DFT results

Q: What does PBE give for a (110)-oriented slab of PtNiGeSi (~7 Å slab cut parallel to {110} of the tetragonal parent structure, with Hf occupying the outermost Ge sites)?
A: The work function is 3.47 eV.

Q: What does r2SCAN give for a platinum substitutional on cobalt in C15 TaCo2 [#227] (1/16 substitution)?
A: The density of states within about 0.4 eV of the Fermi level is 1.104 states/eV per atom, the spin polarisation near the Fermi level is -6.18 %, the net spin moment of the cell is 26.14 μB and the largest spin moment on one atom is 1.787 μB.

Q: What does PET-OMat-S+D3(BJ) (machine-learned potential) give for a nanosheet of In6Te3Se2S [#8] (2-layer slab)?
A: The cleavage energy is 0.31 J/m².

Task: estimate the PBE result for Ge substituting for Sb in CuAl2-type CrSb2 [I4/mcm] (1 in 16).
Answer: lattice constant a 6.495 Å, lattice constant c 5.713 Å, mean distance from the doped site to its 5 nearest neighbours 2.810 Å and change in volume per atom -1.901 %

In the lab, the (001) surface of Cu (Fm-3m) shows a work function of 4.59 eV (fcc, single crystal, (001) face).
Task: estimate the PBE result for the (001) surface of Cu [Fm-3m] (7.2 Å film).
Answer: work function 4.52 eV

Task: estimate the PBEsol result for the (11-20) face of ordered In0.4Ga0.6As [#160] (4.1 Å slab).
Answer: ionization potential 5.21 eV

Q: What does PBE give for the (110) surface of L10 NiFe [P4/mmm] (7.0 Å film)?
A: The density of states within about 0.2 eV of the Fermi level is 1.033 states/eV per atom and the largest spin moment on one atom is 2.927 μB.

Experiment gives CdTe (P63mc) a band gap of 1.47 eV (film, UV-Vis absorption).
Task: estimate the HSE06 result for a neutral Te vacancy in wurtzite CdTe [P63mc] (36-atom cell).
Answer: computed widest gap near the Fermi level 1.865 eV and computed gap between filled and empty levels 1.865 eV

As measured, TiO2 (P42/mnm) has a formation enthalpy of -945 kJ/mol (rutile, 298 K).
Task: estimate the PBE result for rutile (TiO2).
Answer: formation energy -3.03 eV per atom

Task: estimate the optB88-vdW result for a neutral tellurium-on-cadmium antisite defect (next to 2 Se and 2 Te) in Cd3SeTe2 [#5] (24-atom supercell).
Answer: density of states within about 0.4 eV of the Fermi level 0.075 states/eV per atom

Task: estimate the PET-OMat-S (machine-learned potential) result for the (11-20) face of Ga3Al2P2As3 [#160] (8.0 Å slab).
Answer: surface energy 0.65 J/m²

Q: What does LDA give for the (100) face of SrPdZnSi2 [#119] (6.4 Å slab)?
A: The work function is 4.06 eV.

Q: What does rev-vdW-DF2 give for the (100) surface of FeB-type HfSi [Pnma] (13.7 Å film)?
A: The density of states within about 0.2 eV of the Fermi level is 0.527 states/eV per atom.

Q: What does LDA give for the (010) face of GeSi4C [#8] (5.4 Å slab) (remark: doubtful: it includes the strain energy of another functional's geometry)?
A: The surface energy is 1.62 J/m².

Task: estimate the PET-OMat-S (machine-learned potential) result for a neutral missing nitrogen atom (next to 6 In) in ordered Sc0.5In0.5N [#166] (32-atom simulation cell, with respect to the elemental phases).
Answer: formation energy 1.29 eV

Q: What does HSE06 give for Ga2AlP2As [#156]?
A: The computed widest gap near the Fermi level is 2.007 eV and the computed gap between filled and empty levels is 2.007 eV.